Compound & Symmetry & experimental value & Method & Remark & Result \\
\hline
NbBr2F2 & Cmmm, orthorhombic & - & rev-vdW-DF2 & - & volume per atom 21.7 A^3/atom \\
H5O2F & P21, monoclinic & - & r2SCAN+rVV10 & - & calculated minimum direct band gap 6.52 eV \\
double perovskite barium indium tantalate & - & - & DFT-HSE06 & - & calculated minimum direct band gap 5.97 eV; calculated E_g (with SOC) 5.88 eV; ρ_calc 7.77 g/cm3; decomposition energy (negative if stable) -65 meV per atom \\
Nb2BAs & P63/mmc, hexagonal & - & DFT-r2SCAN & - & enthalpy of formation -0.80 eV/atom \\
Mo5NiGe2 & I4/mcm, tetragonal & - & DFT-r2SCAN & - & enthalpy of formation -0.08 eV/atom \\
TlBa2TaO6 & R-3, rhombohedral & - & DFT-r2SCAN & - & hole effective mass in the heaviest direction 0.93 m_0; splitting between the top two valence bands at the VBM 0.01 eV; minimum energy separation to the next conduction band for states near the CBM 1.96 eV; smallest energy separation to the next band among states near the valence band maximum 0.00 eV; absolute CBM offset between spin channels 0.00 eV; energy separation between the VBM and the opposite-spin valence band edge 0.00 eV \\
YSbS & P4/nmm, tetragonal & - & DFT-r2SCAN & - & magnetic moment 0.00 μB/atom \\
ZnAlAsTe & R3m & - & DFT-r2SCAN & - & calculated minimum direct band gap 1.58 eV \\
Nb2GeAs & P-6m2, hexagonal & - & DFT-r2SCAN & - & magnetic moment 0.00 μB/atom \\
Ta4BC3 & Cmcm, orthorhombic & - & r2SCAN+rVV10 & - & spin polarization of the current (negative for minority spin) 0.0 %; rms Fermi velocity 6.06 10⁵ m/s; smallest unscreened plasma frequency for any polarisation direction 2.07 eV; electron mean free path–resistivity product λρ_0 13.8 10⁻¹⁶ Ω m²; ρ × λ (best axis) 9.5 10⁻¹⁶ Ω m²; ρλ figure of merit along the least favorable axis 59.7 10⁻¹⁶ Ω m² \\
NaIn(OH)4 & P1, triclinic & - & r2SCAN, of the electrons alone, at long wavelengths & - & refraction index 1.634; double refraction 0.048 \\
SnGeCl2F2 & Pc, monoclinic & - & DFT-HSE06 & - & calculated bandgap energy 4.56 eV \\
KBiP2S6 & Pc, monoclinic & KBiP2S6 (P21): band gap 2.3 eV (powder, 295 K, UV-vis diffuse reflectance) & r2SCAN+rVV10 & - & calculated minimum direct band gap 1.80 eV \\
KBiP2Se6 & P21, monoclinic & - & G0W0 with spin-orbit coupling & - & calculated bandgap energy 2.16 eV \\
Nb5V8 & R3m, rhombohedral & - & DFT-PBE & - & volume per atom 15.5 A^3/atom \\
PdGaGe & F-43m, cubic & - & PBEsol with the coupling to phonons & - & Sommerfeld constant γ 3.72 mJ/(mol K²) \\
BaCdSbH & Pmn21, orthorhombic & - & DFT-r2SCAN & - & magnetic moment 0.00 μB/atom \\
CaLaTc4Si4 & Cmmm, orthorhombic & - & DFT-r2SCAN & - & calculated bandgap energy 0.00 eV \\
ZnIn2Se4 & Amm2 & ZnIn2Se4 (defect chalcopyrite, I-4): band gap 1.82 eV (298 K) & DFT-r2SCAN & - & calculated bandgap energy 0.52 eV \\
Ba8Ge & Fm-3m, cubic & - & DFT-r2SCAN & - & volume per atom 63.7 A^3/atom \\
Cs3Pb2F7 & C2/c, monoclinic & - & DFT-r2SCAN & without LO-TO splitting & highest Γ-point phonon frequency 408 cm-1 \\
KCa4As3 & P4/mmm & - & r2SCAN+rVV10 & - & min. optical phonon freq. -40 cm-1; maximum phonon frequency ω_max at Γ (with NAC) 270 cm-1 \\
MgHf3N4 & Pm-3m & - & DFT-r2SCAN & - & volume per atom 11.3 A^3/atom \\
PbGa2S4 & Cccm, orthorhombic & - & DFT-r2SCAN & - & enthalpy of formation -0.80 eV/atom \\
SnNbSe2 & P63/mmc, hexagonal & - & DFT-r2SCAN & - & volume per atom 23.7 A^3/atom \\
silver tantalate & Pmmm, orthorhombic & - & DFT-r2SCAN & - & enthalpy of formation -2.13 eV/atom \\
Hg2Cd & I4/mmm & - & r2SCAN+rVV10 & - & solar absorption efficiency of a flat surface 21 %; plasmonic figure of merit −ε′/ε″ at 633 nm 1.74; optical reflectivity at a wavelength of 633 nm 81 % \\
YAl2SbS6 & Pm, monoclinic & - & r2SCAN+rVV10 & - & magnetic moment 0.00 μB/atom \\
BaHg2Pb2 & I4/mmm & - & DFT-PBEsol & - & volume per atom 30.6 A^3/atom \\
ZrCuAl & Imma, orthorhombic & - & DFT-r2SCAN & - & ρ_calc 6.19 g/cm3; decomposition energy (negative if stable) 17 meV per atom; E_coh 4.85 eV/atom; Fermi-level density of states 0.51 per eV per atom \\
gallium(I) chloride & Cmcm, orthorhombic & - & DFT-r2SCAN & - & calculated bandgap energy 1.76 eV \\
BaInPbH & P3m1 & - & r2SCAN+rVV10 & - & enthalpy of formation -0.55 eV/atom \\